Simulation summary

When Ti4Bi2Sb5As (Amm2) (-2.4% biaxial strain in the (010) plane) is calculated with HSE06 hybrid DFT, the cell volume per atom is 20.6 Å³ per atom.
We ran WC on LaCuZn2 (R3m, #160) (in the unit cell of LaPtZn2) and found that its D(E) averaged from about 0.2 eV below to about 0.2 eV above E_F is 0.756 states/eV per atom and its mean Fermi speed is 3.631 10⁵ m/s.
We ran HSE06 hybrid DFT on CsAuBr2 (C2/m, #12) and found that its Γ-point frequency of the computational cell's topmost phonon branch is 245.8 cm⁻¹.
We ran EAM (force field) on FePtNi2 (F222, #22) and found that its cell volume per atom is 11.6 Å³ per atom.
We ran DFT (PBEsol) on Ti6CuPd (Pm-3, #200) and found that its softest optical mode frequency at q = 0 (negative if unstable) is 142.6 cm⁻¹, its λ_e-ph is 0.694 and its conduction-electron mean free path at room temperature is 1.853 nm.
When BeCdSSe (P3m1, #156) is calculated with HSE06@PBE, the calculated E_g (direct) is 1.960 eV.
When YScSi2 (Amm2, #38) (in the unit cell of YScGe2) is calculated with HSE06 hybrid DFT, the calculated VBM–CBM gap is 0.00 eV.
We ran r2SCAN meta-GGA on Be3ZnSeTe3 (Pm, #6) (biaxial ε_∥ = -2%, (100) plane) and found that its strain energy is 8.198 meV/atom and its average in-plane stress (tensile positive) is -2.992 GPa.
When NaCuHgSnSe4 (I-4, #82) is calculated with PET-MAD-S 1.6 (machine-learned potential) (remark: without LO-TO splitting), the highest-frequency Γ mode without LO–TO splitting is 230 cm⁻¹.
We ran HSE06 hybrid DFT on BeTe (P42/mnm, #136) (+2% axial strain along [110] at fixed cross-section) and found that its calculated E_g (direct) is 3.007 eV. As measured, unstrained BeTe (F-43m) has a smallest direct gap of 4.2 eV.
When ScAgSSe (R3m, #160) is calculated with PET-MAD-S 1.6 (machine-learned potential), the B_0 is 65 GPa.
We ran r2SCAN meta-GGA on YTiRuAg (P4mm, #99) (in the unit cell of YScRuAg) and found that its ρ(300 K) is 49.7 uOhm cm.
When Sn4S3SeTe4 (P3m1) is calculated with BEEF-vdW (remark: doubtful: it relaxed to a cell whose proportions differ from the given one's by over 8%), the formation enthalpy is -0.18 eV per atom.
We ran DFT (PBEsol) on NbCo2Cu (P4/mmm) (on the lattice of NbRh2Cu) and found that its softest optical mode frequency at q = 0 (negative if unstable) is 82.07 cm⁻¹.
We ran PET-OMAD-S (machine-learned potential) on TiHfAu (P-3m1, #164) (remark: without LO-TO splitting) and found that its highest-frequency Γ mode without LO–TO splitting is 247 cm⁻¹.
We ran r2SCAN-L on SnHg2Cd2S5 (Imm2) and found that its formation enthalpy is -0.39 eV per atom.
We ran DFT (PBEsol) on MgCdO2 (C2/c, #15) (remark: doubtful) and found that its directional harmonic mean hole mass ⟨1/m_h*⟩⁻¹ is 1.637 mₑ.
We ran rev-vdW-DF2 on Sc2ZrN3 (Immm, #71) and found that its cell volume per atom is 11.5 Å³ per atom.
We ran DFT-LDA on SnSiS2Te2 (P21, #4) and found that its mixing energy relative to SiSTe and SnSTe in the P21/c structure is 3.246 meV/atom.
We ran r2SCAN meta-GGA on Ba3MgN2O (P4/mmm) and found that its density is 4.949 g/cm3, its average nearest-neighbor distance is 2.362 angstrom, its cell parameter a is 4.085 angstrom, its lattice parameter c is 9.658 angstrom and its average Mg-site bond length (2 nearest neighbors) is 1.964 angstrom.
We ran r2SCAN meta-GGA on GaBP2 (Cm) and found that its directional harmonic mean hole mass ⟨1/m_h*⟩⁻¹ is 0.331 mₑ, its isotropic shear modulus μ (Hill approximation) is 89.68 GPa, its Young's modulus (Voigt–Reuss–Hill average) is 214.1 GPa, its Γ-point frequency of the computational cell's topmost phonon branch is 714.8 cm⁻¹, its mixing energy relative to BP and GaP in the P63mc structure is 236.9 meV/atom and its Poisson's ratio from the Hill-averaged bulk and shear moduli is 0.194.
When Sr3SbBr3 (Pm-3m, #221) is calculated with r2SCAN+SOC, the m_e* is 0.41 mₑ.
When LaAgCuIn3 (P-6m2) is calculated with DFT (PBEsol), the D(E) averaged from about 0.2 eV below to about 0.2 eV above E_F is 0.345 states/eV per atom, the isotropic shear modulus μ (Hill approximation) is 36.09 GPa, the Young's modulus (Voigt–Reuss–Hill average) is 93.70 GPa, the C11 is 116.0 GPa, the C12 is 51.65 GPa and the C13 is 56.12 GPa.
When FeCo2Ga (Fm-3m) (+2.4% biaxial strain in the (001) plane, other dimensions held) is calculated with HSE03, the calculated VBM–CBM gap is 0.00 eV. In the lab, unstrained FeCo2Ga (Fm-3m) shows a band gap of 0 eV (metallic, no gap).
We ran WC on BaNi2Cd (R-3m, #166) (in the unit cell of BaRh2Cd) and found that its D(E) averaged from about 0.2 eV below to about 0.2 eV above E_F is 0.756 states/eV per atom and its mean Fermi speed is 4.154 10⁵ m/s.
When Sr3CaTe4 (Cmmm, #65) is calculated with r2SCAN+D3(BJ), the cell volume per atom is 35.8 Å³ per atom.
We ran r2SCAN+SOC on SrPd2In (P63/mmc, #194) and found that its D(E) averaged from about 0.2 eV below to about 0.2 eV above E_F is 0.462 states/eV per atom.
We ran r2SCAN+rVV10 on TiCu3 (Pm-3m, #221) and found that its cell volume per atom is 12.9 Å³ per atom.
When cristobalite-type AlPO4 (I-4, #82) (biaxial ε_∥ = -1%, (001) plane) is calculated with DFT (PBEsol), the strain energy is 0.408 meV/atom and the average in-plane stress (tensile positive) is -0.328 GPa.
We ran optB88-vdW on La4SnSe3 (I4/mmm, #139) (+1.6% axial strain along [100] at fixed cross-section) and found that its calculated VBM–CBM gap is 0.00 eV.
We ran HSE06 hybrid DFT on MgYIr2Ga2 (P-3m1, #164) (biaxial ε_∥ = +2%, (0001) plane) and found that its D(E) averaged from about 0.2 eV below to about 0.2 eV above E_F is 0.186 states/eV per atom, its strain energy is 12.94 meV/atom and its average in-plane stress (tensile positive) is 5.306 GPa.
We ran HSE06 hybrid DFT on TlGe2Sb (I-42d, #122) and found that its cell volume per atom is 30.0 Å³ per atom.